## PtNi<sub>3</sub>Si<sub>4</sub> [Pm, #6], under +3.38% shear between [100] and [010]
SevenNet-l3i5 (machine-learned potential) results
ΔE vs. the undeformed cell: 3.488 meV per atom
tangential stress: 2.550 GPa

## Cr<sub>3</sub>Pt [P6<sub>3</sub>/mmc, #194]
SevenNet-l3i5 (machine-learned potential) results
lowest Γ-point phonon frequency excluding acoustic modes (imaginary reported as negative): -38.25 cm-1

## Hg2AsBr [P3m1]
MACE-MPA-0 (machine-learned potential) results
c<sub>11</sub>: 46.23 GPa
c<sub>12</sub>: 31.74 GPa
c<sub>13</sub>: 14.88 GPa
c<sub>33</sub>: 37.23 GPa
c<sub>44</sub>: -1.69 GPa

## ZrWO5 [I4mm]
LDA results
lattice parameter a: 5.228 Å
length of lattice vector c: 9.618 Å
mass density: 4.486 g/cm³
mean NN distance: 1.846 Å

## KCu<sub>2</sub>NbSe<sub>4</sub> [Ama2, #40], at 4 GPa
PW91 results
computed electronic band gap: 1.30 eV

## Ni5BiO8 [R-3m]
PBE+U results
E<sub>form</sub>: -1.18 eV per atom

## SrCu2Ge2 [I4/mmm], on the lattice of LaCu2Ge2
PBE results
density of states within about 0.2 eV of the Fermi energy: 0.315 states/eV per atom

## FeTaS2Te2 [P-6m2]
rev-vdW-DF2 results
density of states within about 0.2 eV of the Fermi energy: 1.116 states/eV per atom
spin polarisation in the vicinity of the Fermi level: -10.23 %
largest atomic spin magnetic moment: 1.555 Bohr magnetons

## CdZnSe2 [P3m1]
PBE results
bulk elastic modulus: 49 GPa

## CdB<sub>2</sub>ZrO<sub>6</sub> [R-3, #148]
rVV10 results
electron band mass: 0.64 mₑ

## HoMn<sub>6</sub>Al<sub>6</sub> [Immm, #71]
PBE results
E<sub>form</sub>: -0.25 eV per atom

## TaP [P-6m2], +2.4% biaxial strain in the (0001) plane
PBEsol results
remark: without LO-TO splitting
highest-frequency Γ mode without LO–TO splitting: 362 cm-1
lab value: unstrained TaP (I41md): highest zone-centre phonon 411 cm⁻¹ (single crystal, Raman at room temperature)

## KLiNb<sub>2</sub>O<sub>6</sub> [R3m, #160], (0001)-plane biaxial strain: -0.8%
PET-OMat-S (machine-learned potential) results
ΔE vs. the undeformed cell: 0.819 meV per atom
⟨σ<sub>∥</sub>⟩ (tension positive): -0.964 GPa

## GaAlAsSb [P3m1], on the lattice of GaAlPSb
LDA results
mean NN distance: 2.445 Å
mean distance d<sub>avg</sub> of the 4 nearest atoms from the As site: 2.435 Å

## GeSSe [P3m1, #156]
PBE+D3(BJ) results
lowest Γ-point phonon frequency excluding acoustic modes (imaginary reported as negative): 140.2 cm-1

## KTiPCl [R3m, #160]
PBEsol results
total magnetic moment per atom: 0.25 μB/atom

## Cd<sub>2</sub>TeS [P4/mmm, #123]
LDA results
cell volume per atom: 23.3 Å3/atom

## Pt<sub>5</sub>HgP [P4/mmm, #123], (001)-plane biaxial strain: +1.2%
PBE results
out-of-plane strain ε<sub>⊥</sub> for the (001) orientation: -1.251 %

## Ga<sub>4</sub>Sn<sub>3</sub>Pb [I-42m, #121], at 1.5 GPa
PBEsol results
density of states within about 0.2 eV of the Fermi energy: 0.479 states/eV per atom

## Se<sub>3</sub>Cl<sub>2</sub> [P2<sub>1</sub>/c, #14], +1.2% strain applied along the [100] axis
PBEsol+D3(BJ) results
remark: doubtful
reciprocal of the direction-averaged inverse hole effective mass: 1.583 mₑ

## CsCl-type PtAl, (001)-plane biaxial strain: +0.75%
PET-OMAD-S (machine-learned potential) results
ΔE vs. the undeformed cell: -0.504 meV per atom
⟨σ<sub>∥</sub>⟩ (tension positive): -0.986 GPa

## LaPt<sub>5</sub> [P6/mmm, #191], -0.8% strain applied along the [1-100] axis
r²SCAN results
cell volume per atom: 18.6 Å3/atom
lab value: unstrained LaPt5 (P6/mmm): volume 18.42 Å³/atom (diffraction)

## ZrGe [Fm-3m]
PET-OMat-S (machine-learned potential) results
cell volume per atom: 20.6 Å3/atom

## SrScB4C4 [P4/m], -1% uniaxial strain along [110]
PBE+SOC results
density of states within about 0.2 eV of the Fermi energy: 0.117 states/eV per atom

## moissanite-6H (SiC), starting from P63mc structure 2
PBE results
E<sub>form</sub>: -0.24 eV per atom
lab value: formation enthalpy -63.5 kJ/mol (6H)

## MgGeO3 [C2/m]
PBE results
electron band mass: 0.31 mₑ

## SrMnOTe [Cmcm, #63]
r²SCAN results
total magnetic moment per atom: 0.97 μB/atom

## Ag<sub>3</sub>Zn<sub>3</sub>Sn<sub>2</sub> [Pmm2, #25]
PBEsol results
density of states within about 0.2 eV of the Fermi energy: 0.296 states/eV per atom

## MgAg<sub>2</sub> [Fd-3m, #227]
PBEsol results
cell volume per atom: 18.8 Å3/atom

## InGa<sub>6</sub>AlN<sub>8</sub> [Pm, #6], +1% biaxial strain parallel to (010), zero out-of-plane strain
r²SCAN results
ΔE vs. the undeformed cell: 3.282 meV per atom
⟨σ<sub>∥</sub>⟩ (tension positive): 4.396 GPa

## YPd<sub>2</sub>B<sub>2</sub>C [I4/mmm, #139], in the YNi<sub>2</sub>B<sub>2</sub>C lattice
LAK results
density of states within about 0.2 eV of the Fermi energy: 0.344 states/eV per atom

## ScIn<sub>2</sub>AlO<sub>6</sub> [R3, #146]
SevenNet-l3i5 (machine-learned potential) results
c<sub>44</sub>: 70.41 GPa
Poisson's ratio (Hill): 0.310
polycrystalline longitudinal elastic wave velocity v<sub>l</sub>: 6.876 km/s
transverse acoustic velocity v<sub>T</sub> in polycrystalline form: 3.609 km/s
θ<sub>D</sub> from elastic constants: 529.7 K